Computed values

trigonal HfS2Se2Sn in P3m1 by rev-vdW-DF2 -> enthalpy of formation -1.0 eV per atom
monoclinic AgCo2CuSn4 in P2/m by PBE -> enthalpy of formation 0.1 eV per atom
orthorhombic Ge4HfTaZr2 in Pmmm, (1,1) superlattice by PW91 (remark: doubtful: it includes the strain energy of another functional's geometry) -> enthalpy of formation -0.4 eV per atom
orthorhombic AlAs2Ga3Sb2 in Amm2, (1,1) superlattice by PBE (remark: doubtful: it includes the strain energy of another functional's geometry) -> enthalpy of formation -0.2 eV per atom
CrFeN2 in P3m1 by PET-OMat-S (machine-learned potential) -> enthalpy of formation -0.3 eV per atom
trigonal Hg2PbS2Te2Zn in P3m1, (2,2) superlattice by PET-MAD-S 1.6 (machine-learned potential) -> enthalpy of formation -0.3 eV per atom
tin disulfide, nanosheet by MACE-MPA-0+D3(BJ) (machine-learned potential) -> enthalpy of formation -0.5 eV per atom
monoclinic tin tetrachloride in P2/c by PET-OMAD-S+D3(BJ) (machine-learned potential) -> enthalpy of formation -1.0 eV per atom
orthorhombic Co6NiPd in Pmn21, (2,2) superlattice by PBEsol -> enthalpy of formation 0.1 eV per atom
marcasite-type iron diselenide in Pnnm by PBEsol -> enthalpy of formation -0.5 eV per atom; vs experimental value: formation enthalpy -108.7 kJ/mol (powder, 298.15 K, assessed thermochemical data)
tetragonal HfNZr in P-421m, (2,2) superlattice by PBEsol -> enthalpy of formation -1.4 eV per atom
CsLaHf2O6 in Amm2 by MACE-MPA-0+D3(BJ) (machine-learned potential) -> enthalpy of formation -3.5 eV per atom